First-principles data

r²SCAN predicts that VNi3Al2 in P-3m1 has an E_form of -0.5 eV/atom. When GeS2 (I-42d) is measured, the volume is 22.88 Å³/atom (diffraction). GGA-PBE gives GeS2 in I-42d a volume per atom of 26 Å³/atom. r²SCAN predicts that Li2MnSe2Cl in P-3m1 has an E_form of -1.4 eV/atom. r²SCAN+rVV10 gives RbKBe2V2O8 in P-3m1 a volume per atom of 14 Å³/atom.